DFT results

With HSE06@PBE, we obtain for InAl5N6 (space group Cm, no. 8) a calculated electronic band gap of 3.92 eV.
With revPBE, we obtain for Hf2Au (space group I4/mmm, no. 139) (under biaxial strain of +1.5% in the (001) plane) a cell volume per atom of 21.0 Å^3/atom. When unstrained Hf2Au (I4/mmm) is measured, the volume is 20.19 Å³/atom (diffraction).